First-principles data

Task: estimate the PET-OMat-S (machine-learned potential) result for AlLaO3 (Imma, orthorhombic).
Answer: V/N 11.1 Å³ per atom
Measurements on AlLaO3 (Pm-3m) find a volume of 11.11 Å³/atom (diffraction).

Task: estimate the PBEsol result for In2RhLa (Cmcm, orthorhombic).
Answer: V/N 22.5 Å³ per atom
In experiments on it, the volume is 22.85 Å³/atom (diffraction).

Task: estimate the r2SCAN result for AlSc2N3 (C2/m, monoclinic).
Answer: V/N 10.4 Å³ per atom

Task: estimate the HISS result for NaCaYF6 (P3).
Answer: V/N 12.2 Å³ per atom

Q: What does SG4 give for AlTiSi (P-62m, hexagonal)?
A: The V/N is 14.8 Å³ per atom.

Q: What does PBEsol give for Ru3CuAl4 (P4/mmm)?
A: The V/N is 13.1 Å³ per atom.

Task: estimate the r2SCAN result for ordered Hg0.5Zn0.5S0.5Se0.5 (R3m, rhombohedral).
Answer: V/N 24.3 Å³ per atom

Task: estimate the r2SCAN result for Ni2YBaSi2 (P4mm, tetragonal) (remark: doubtful: it relaxed to a cell whose proportions differ from the given one's by over 8%).
Answer: V/N 22.3 Å³ per atom